DFT results

| Compound | Space group | System | Method | Average volume per atom [Å³ per atom] | experiment |
|---|---|---|---|---|---|
| Cu4MgZr | F-43m | - | WC | 14.2 | - |
| Cd2Hg2SeTe3 | Pmm2 | - | PBEsol | 32.8 | - |
| Sc2Te | I4/mmm | (001) biaxial strain, ε = -1.5% | r2SCAN | 22.2 | - |
| AuBS2 | I-42d | - | PBEsol | 15.6 | - |
| AsBiLu4PSb | P2/m | - | MACE-MPA-0 (machine-learned potential) | 25.3 | - |
| InAlAsSb | Pmm2 | -2.4% biaxial strain in the (100) plane | r2SCAN | 27.8 | - |
| ilmenite-type CuO3V | R-3 | - | OFR2 | 9.8 | - |
| Au3Sn2In | P-6m2 | - | r2SCAN | 23.1 | - |
| MgHg3S2Te2 | Amm2 | - | SCAN+rVV10 | 29.0 | - |
| Ag3Ga | Pm-3m | - | r2SCAN | 16.9 | - |
| cubic barium zirconate | Pm-3m | - | OFR2 | 14.7 | volume 14.73 Å³/atom (diffraction) |
| InSb3SeTe5 | Pm | - | HSE06+D3(BJ) | 29.2 | - |
| Ba2O6SnTi | Fm-3m | - | CAM-B3LYP | 13.4 | - |
| CsHgKSe2 | I-4m2 | - | PET-OMat-S+D3(BJ) (machine-learned potential) | 33.6 | - |
| As2Ga4PSb | P-4m2 | - | r2SCAN+D3(BJ) | 23.2 | - |
| As2Bi4SSe3 | Cm | - | PBEsol | 26.3 | - |
| BiFeLa3 | R3m | (0001) biaxial strain, ε = +1% | LDA | 27.5 | - |
| MoNbTaW | I4/mmm | - | OFR2 | 16.5 | - |
| layered hexagonal MgMoN2 | - | - | AM05 | 9.5 | volume 9.68 Å³/atom (298 K, diffraction) |
| gallium niobate | F-43m | - | WC | 25.4 | GaNbO4 (C2): volume 12.59 Å³/atom (diffraction) |
| SnGe6Si | P3m1 | at 0.5 GPa | GFN1-xTB (tight binding) | 24.8 | - |
| BeO | I4/m | +4.5% biaxial strain in the (001) plane | PBEsol | 8.6 | unstrained BeO (P63mc): volume 6.90 Å³/atom (diffraction) |
| Ge2SiSn | P3m1 | uniaxially strained by +3% along [1-100] | PBEsol | 25.2 | - |
| Bi2S6Sr | P-31m | uniaxially strained by +1% along [1-100] | HSE06 | 28.0 | - |
| Au2Ca3Sb2Sr | P-4m2 | - | LDA | 25.3 | - |
| Ti6C | P-31m | - | GFN1-xTB (tight binding) | 15.9 | - |
| BaBr2Cl2Sr | P4mm | - | r2SCAN | 33.4 | - |
| SrCaPt2Ga | Imm2 | - | r2SCAN | 22.4 | - |
| AlIn4Sb5 | R3m | - | TM | 33.3 | - |
| Cl6CsInK2 | R3 | (0001) biaxial strain, ε = -2% | LDA | 30.6 | - |
| LaAgMo2O8 | I-4 | -1.5% biaxial strain in the (001) plane | r2SCAN | 13.7 | - |
| hcp In | P63/mmc | - | PET-OMat-S (machine-learned potential) | 27.8 | In (I4/mmm): volume 25.49 Å³/atom (diffraction) |